| Formula | Symmetry | Case | experiment | Functional | Remark | Result |
|---|---|---|---|---|---|---|
| Rh4ScZnZr2(11-20) surface | #166 | 6.7 Å thick | - | GGA-PBEsol | - | E_surf 1.84 J m⁻² |
| B3Ga4P7 | #8 | neutral P-site vacancy (site 6 of 7), 42-atom supercell | - | rMS-RPBEl | - | calculated ε(lowest unoccupied) − ε(highest occupied) 0.130 eV |
| Al2In2N3P | #156 | neutral P antisite on the In site (4-fold site), 32-atom supercell | - | r²SCAN | - | average DOS within approximately ±0.4 eV of the Fermi level 0.065 states/eV per atom |
| Sr2Pd4AuGa3 | P-4m2 | neutral Sr vacancy, 30-atom cell, from the pure elements | - | r2SCAN+SOC | doubtful: it includes the strain energy of another functional's geometry | defect formation energy 3.43 eV |
| Al8Ir2Ti | #71 | - | - | rVV10 | doubtful: the average over energy may be far from the value at the Fermi level itself, and can even change the other way | average DOS within approximately ±0.4 eV of the Fermi level 0.346 states/eV per atom |
| CrHf2N5TiW | #44 | - | - | SevenNet-0 (machine-learned potential) | - | V/N 10.5 A^3/atom |
| TiS3 | Cmcm | sheet, 3 layers | - | revTPSS | - | electron affinity 5.09 eV |
| AgSn5(010) surface | #65 | 22.0 Å thick | - | r²SCAN | - | average nearest-neighbor distance 3.103 Å; slab thickness between the outermost nuclei 19.58 Å; minimum atomic pair distance r_min 2.996 Å |
| Ca2RhAl3 | R-3m | Ta substituting for Ca, 1 in 8 | - | r2SCAN+SOC | - | average DOS within approximately ±0.4 eV of the Fermi level 0.519 states/eV per atom |
| ordered PbS0.75Te0.25 | #6 | substitutional Sb on the Pb site (site 1 of 4), site fraction 1/16 | - | HSE | - | calculated maximum gap around the Fermi energy 0.535 eV; calculated ε(lowest unoccupied) − ε(highest occupied) 0.000 eV |
| Ba4BrHN2(11-20) surface | #166 | 8.0 Å thick | - | GGA-PBEsol | - | E_surf 0.35 J m⁻² |
| LaO3Ti | #12 | - | - | r²SCAN | - | minimum atomic pair distance r_min 1.891 Å |
| Ag3As2K3 | #166 | - | volume 27.64 Å³/atom (diffraction) | TM | - | V/N 26.5 A^3/atom |
| BrCsHgI2(010) surface | #11 | 16.8 Å thick | - | DFT-LDA | - | calculated lowest direct bandgap 2.070 eV |
| FeInZr2 | #123 | - | - | GGA-PBEsol | - | net magnetic moment μ 0.16 Bohr magnetons per atom |
| C4Mo2SiTi(11-20) surface | #156 | 8.3 Å thick | - | GGA-PBEsol | doubtful: the gap is so narrow that the bands may be crossed or inverted | calculated lowest direct bandgap 0.116 eV |